DFT results

CuI [C2/m, no. 12] by vdW-DF-cx => cell volume per atom 26.9 Å³/atom [experimental value: CuI (F-43m): volume = 27.74 Å³/atom (diffraction)]
RbSrTiNbO6 [Pm, no. 6] by HSE06 => formation energy -2.88 eV per atom
B1 LaBi by r2SCAN => density 7.82 g/cm^3, energy relative to the most stable decomposition products -270 meV per atom, cohesive energy (E_coh) 4.42 eV per atom, total DOS at the Fermi energy 0.07 per eV per atom
Ca2La2Ni2O7 [C2/m, no. 12] by r²SCAN+U => formation energy -2.78 eV per atom
PbCoF8 [R-3, no. 148] by r2SCAN => maximum on-site magnetic moment 0.80 Bohr magnetons, μ0M 0.00 T, ferromagnetic stabilization energy relative to the lowest competing magnetic order 0.0 meV per magnetic atom
TmOI [P4/nmm, no. 129] by vdW-DF-cx (remark: 4f moments left out) => magnetic moment 0.00 μB per atom
shandite Rh3Sn2S2 [R-3m] by r2SCAN => density 8.14 g/cm^3, energy relative to the most stable decomposition products 15 meV per atom, cohesive energy (E_coh) 4.66 eV per atom, total DOS at the Fermi energy 0.53 per eV per atom [experimental value: density = 8.243 g/cm³ (trigonal, X-ray density)]
SrReO2F2 [Pc, no. 7] by a study of an altermagnet's splitting in HSE06 (with r²SCAN's k-mesh correction) (remark: from a coarse k-mesh) => mean altermagnetic spin-splitting energy calculated with the HSE06 hybrid functional 0.012 eV
RhZn3 [I4/mmm, no. 139], no spin by r2SCAN => cell volume per atom 13.5 Å³/atom
Ba2CoO3(O2) [Cmcm] by r²SCAN+U => maximum on-site magnetic moment 0.98 Bohr magnetons, μ0M 0.10 T, abs((N_↑ − N_↓)/(N_↑ + N_↓)) at EF 100 %, ferromagnetic stabilization energy relative to the lowest competing magnetic order 10 meV per magnetic atom
KAs4O6(N3) [P6/mmm, no. 191] by r²SCAN+rVV10 => formation energy -1.02 eV per atom
Cs2LiScP2 [Ibam, no. 72] by HSEsol => magnetic moment 0.00 μB per atom
La2Mn2O2S3 [I-4m2] by r2SCAN => maximum on-site magnetic moment 4.11 Bohr magnetons, μ0M 0.00 T, ferromagnetic stabilization energy relative to the lowest competing magnetic order -159 meV per magnetic atom
OsSi [Pm-3m] by PBE => formation energy -0.33 eV per atom [experimental value: OsSi (P213): formation enthalpy = -65.2 kJ/mol, or -0.338 eV/atom (298 K)]
KAuSb [P63/mmc, no. 194] by r2SCAN => maximum on-site magnetic moment 0.08 Bohr magnetons, μ0M 0.03 T, abs((N_↑ − N_↓)/(N_↑ + N_↓)) at EF 35 %, ferromagnetic stabilization energy relative to the lowest competing magnetic order 6.3 meV per magnetic atom
Ba2NiRhO6 [P63mc, no. 186] by r²SCAN+U => magnetic moment 0.00 μB per atom